Simulation summary

Rh$_{2}$KP$_{2}$ (space group I4/mmm)
functional: LDA
volume: 19 A^3/atom
measured: volume = 19.59 Å³/atom (diffraction)

ordered Cd$_{0.8}$Zn$_{0.2}$ (space group P$\bar{3}$m1)
functional: r²SCAN
volume: 20 A^3/atom